At the PBEsol level, BaFe2N4O14 (space group C2/c) shows a ΔHf of -0.75 eV/atom.
At the MACE-MPA-0 (machine-learned potential) level, Sc4CuO7 (space group C2/m) (remark: without LO-TO splitting) shows a highest optical phonon frequency at Γ of 653 cm⁻¹.
According to SCAN, Mg2Cu3Si (space group R-3m) (remark: doubtful: it includes the strain energy of another functional's geometry) has a ΔHf of -0.27 eV/atom.
At the BEEF-vdW level, Hf3Ru4Sb (space group R-3m) shows a ΔHf of -0.65 eV/atom.
According to TM, Sc3P2Bi (space group P63/mmc) (remark: doubtful: the average over energy may be far from the value at the Fermi level itself, and can even change the other way) has a N(E) within ~0.4 eV of EF of 0.382 states/eV per atom.
According to PBEsol, Zr2NiAsP (space group P63/mmc) has a N(E) within ~0.2 eV of EF of 0.183 states/eV per atom.
According to PBEsol, EuNiSn3 (space group I4mm) (+0.8% biaxial strain in the (001) plane) has a cell volume per atom of 23.4 Å³/atom.
At the LDA level, In3AlN3As (space group Pm) (-2.4% biaxial strain in the (100) plane) shows an E(ε) − E(0) of 14.49 meV per atom.
According to r2SCAN, Ca2In (space group Pnma) has a ΔHf of -0.47 eV/atom.
At the r2SCAN level, LaY2ScP4 (space group Imma) (-1.5% biaxial strain in the (001) plane) shows a d_max from Sc to its first coordination shell of 2.849 Å and a strain perpendicular to the (001) plane of 0.910 %.
According to PET-MAD-S 1.6+D3(BJ) (machine-learned potential), C12H16Cl4N2O6Pt (space group P-1) (at 2 GPa) has a cell volume per atom of 9.9 Å³/atom. Experiment gives C12H16Cl4N2O6Pt (P-1) at ambient pressure a volume of 11.36 Å³/atom (173 K, diffraction).
At the r2SCAN level, In4AlN3As2 (space group Cm) (-1% uniaxial strain along [010]) shows a cell volume per atom of 18.4 Å³/atom.